Computed values

[HSE06@PBE] stishovite (SiO₂), uniaxial [100] strain of -1.5%: calculated smallest direct gap = 7.615 eV [experimental value: unstrained SiO2 (P42/mnm): optical gap 8.75 eV (single crystal, 290 K, optical absorption threshold)]